PBEsol predicts that InFeNAs (space group P3m1) has a formation energy of 0.1 eV per atom.
Stillinger-Weber (force field) predicts that orthorhombic Zn5SeTe4 (space group #44) (+2.25% equibiaxial strain in (001), other strain components zero) has an E_strain of 11.21 meV atom⁻¹ and an average in-plane stress (σ_xx + σ_yy)/2 (tensile > 0) of 2.797 GPa.
HSE06 gives tetragonal sodium lanthanum titanate (NaLaTi2O6) (space group #121) (ε_biax = +1.2% in the (001) plane) a calculated direct gap E_g,dir of 3.518 eV.
PBEsol gives PdAgCu2 (space group P4/mmm) (+0.75% biaxial strain in the (001) plane) a calculated E_gap of 0.0 eV.
r2SCAN+D3(BJ)-ATM gives cubic cesium hexabromoselenate(IV) (Cs2SeBr6) (space group #225) a static relative permittivity of 7.
r2SCAN predicts that orthorhombic In2GaAsSb2 (space group #31) (uniaxially strained by +2.4% along [100], zero transverse strain) has an E_strain of 4.680 meV atom⁻¹ and a uniaxial normal stress (compression negative) of 2.011 GPa.
PBE gives monoclinic MgCdZnO3 (space group #8) (ε_biax = -3% in the (001) plane) an a-axis length of 11.90 angstrom, a b-axis length of 3.291 angstrom, a unit-cell edge length c of 8.371 angstrom, a density of 5.199 g/cm^3, an average nearest-neighbour interatomic distance of 2.015 angstrom and a smallest first-neighbour distance of zinc of 1.974 angstrom.
r2SCAN predicts that rhombohedral Cs4Mn3HgF12 (space group #166) has a magnetic moment of 0.2 μB/atom.
PBE+U predicts that orthorhombic CaLuCrO4 (space group #63) has an a-axis length of 5.365 angstrom, a b-axis length of 11.62 angstrom and a unit-cell edge length c of 5.420 angstrom.
rev-vdW-DF2 predicts that monoclinic Nb3MoSe6Te2 (space group #6) (remark: doubtful) has an electronic DOS in a window of about ±0.4 eV centered on the Fermi energy of 0.627 states/eV per atom.
PBE predicts that In2AlP2As (space group P3m1) has a formation energy of -0.3 eV per atom.
PBE predicts that C14 Laves phase Be2Cr (ε_biax = -2.4% in the (10-10) plane) (remark: doubtful) has an electronic DOS in a window of about ±0.4 eV centered on the Fermi energy of 0.369 states/eV per atom, an E_strain of 15.74 meV atom⁻¹ and an average in-plane stress (σ_xx + σ_yy)/2 (tensile > 0) of -11.87 GPa.
PBE gives trigonal Si2GeSn (space group #156) a volume of 25 Å^3/atom.
PBEsol gives monoclinic ScGaO3 (space group #15) a conduction-band effective mass of 0.45 m0.
PET-OMAD-S (machine-learned potential) predicts that cubic ScIn3N4 (space group #221) has a bulk modulus of 183 GPa.
PBE predicts that α-MnS (space group Fm-3m) (remark: not the ground state) has a volume of 17 Å^3/atom. Experiment gives it a volume of 17.82 Å³/atom (diffraction).
PBEsol predicts that trigonal PdNiIn3 (space group #156) (under uniaxial strain of +1.5% in the [11-20] direction) has an a-axis length of 4.434 angstrom, a unit-cell edge length c of 5.411 angstrom, a density of 9.088 g/cm^3, an average nearest-neighbour interatomic distance of 2.672 angstrom, a smallest first-neighbour distance of nickel of 2.634 angstrom and a longest Ni–X distance (X = first-shell neighbor) of 3.034 angstrom.
PBE predicts that trigonal Sn2CSi (space group #156) (uniaxially strained by +2.4% along [0001], zero transverse strain) has an average nearest-neighbour interatomic distance of 2.349 angstrom, a smallest first-neighbour distance of silicon of 2.535 angstrom and a longest Si–X distance (X = first-shell neighbor) of 2.687 angstrom.
LDA predicts that orthorhombic TaNb3As2Bi2 (space group #25) has a formation energy of -0.1 eV per atom.
PBEsol predicts that monoclinic Mg2CdCaTe4 (space group #8) has a bulk modulus of 33 GPa.
SevenNet-0 (machine-learned potential) predicts that Ca2TiSnO6 (space group P4/mmm) has a volume of 13 Å^3/atom.
PBE predicts that TaSiCSn (space group Pmm2) has a formation energy of 0.5 eV per atom.
MACE-MPA-0 (machine-learned potential) predicts that Ti2HfO5 (space group Cm) has a modulus of rigidity (Hill average) of 40.15 GPa and a Hill Young's modulus E_H of 106.9 GPa.
PBEsol gives trigonal GaAl2Bi3 (space group #156) a density of 6.508 g/cm^3, an average nearest-neighbour interatomic distance of 2.744 angstrom, an a-axis length of 4.489 angstrom, a unit-cell edge length c of 10.97 angstrom and an average Bi-site bond length (4 nearest neighbors) of 2.747 angstrom.